Simulation summary

crystal & space group & system & method & result & experiment \\
\hline
cubic perovskite SrTiO3 & - & - & revTPSS & lowest optical phonon at the zone centre (negative if imaginary) 117.5 cm⁻¹ & - \\
trigonal ordered Ga0.5Al0.5N & P3m1 & - & PBE+rVV10L & volume 11.1 Å³/atom & - \\
BN & Fm-3m & - & PBEsol & calculated smallest direct gap 5.862 eV & BN (hexagonal (layered), P63/mmc): smallest direct gap 6.42 eV (film, 300 K, photocurrent excitation spectroscopy) \\
cubic YPdBi & F-43m & at the lattice parameters of YNiBi & PBEsol & shear modulus (Hill average) 56.50 GPa; Young's modulus (Hill average) 149.9 GPa; elastic constant C11 220.1 GPa; elastic constant C12 106.4 GPa; elastic constant C44 56.28 GPa & - \\
BaCuRuAs2 & I-4m2 & +3% uniaxial strain along [001], other dimensions held & PBEsol & density of states within about 0.2 eV of the Fermi level 0.759 states/eV per atom & - \\
orthorhombic Ag3Bi3AuSb & Pmm2 & - & PBEsol & volume 24.3 Å³/atom & - \\
KLaSn2O6 & I-42m & -2.25% biaxial strain in the (001) plane & PBEsol+D3 & mean electron mass 0.29 m_e & - \\
CsCl-type CuZr & - & (111) in-plane biaxial strain of +3% & PBEsol & net moment 0.00 μB/atom & - \\